First-principles data

Measurements on Fe0.5Ni0.5 (alloy, Fm-3m) find a saturation moment per atom of 1.65 μB (magnetisation).
Q: What does r²SCAN give for NiFe [Pmm2]?
A: The magnetic moment per atom is 1.74 Bohr magnetons per atom.

Task: estimate the GGA-PBE result for double perovskite Ca$_{2}$TiSiO$_{6}$ (under biaxial strain of +4.5% in the (001) plane, other dimensions fixed) (remark: doubtful).
Answer: harmonic average of the effective mass of holes over crystal directions 1.137 m0

Q: What does GFN1-xTB (tight binding) give for WMoS$_{2}$Se$_{2}$ [P-6m2] ((0001) in-plane biaxial strain of +3%) (remark: doubtful: it relaxed to a cell whose proportions differ from the given one's by over 8%; without LO-TO splitting)?
A: The highest-frequency Γ mode without LO–TO splitting is 381 cm⁻¹.

In the lab, BaZr0.5Sn0.5O3 (alloy, Pm-3m) shows a band gap of 4.2 eV (UV-vis diffuse reflectance at room temperature).
Q: What does HSE06@PBE give for Ba2ZrSnO6 [P4/mmm]?
A: The calculated lowest direct bandgap is 4.334 eV.

In the lab, unstrained Al2O3 (θ, C2/m) shows a band gap of 7.4 eV.
Q: What does HSE06@PBE give for theta-alumina ((001) in-plane biaxial strain of +4.5%)?
A: The calculated energy gap is 5.61 eV.

Q: What does HSE06@PBE give for sodium orthothioborate (Na$_{3}$BS$_{3}$) [C2/c] ([001], [010] shear strain component = +4.5%)?
A: The calculated lowest direct bandgap is 3.800 eV.

Task: estimate the HSEsol result for BaCaTi2O6 [P4/mmm] (on the lattice of BaSrTi2O6).
Answer: calculated energy gap 3.20 eV

Task: estimate the GGA-PBE result for BeIn$_{2}$P$_{2}$S [P-6m2] (remark: doubtful: the gap is so narrow that the bands may be inverted).
Answer: electron band mass 0.36 m0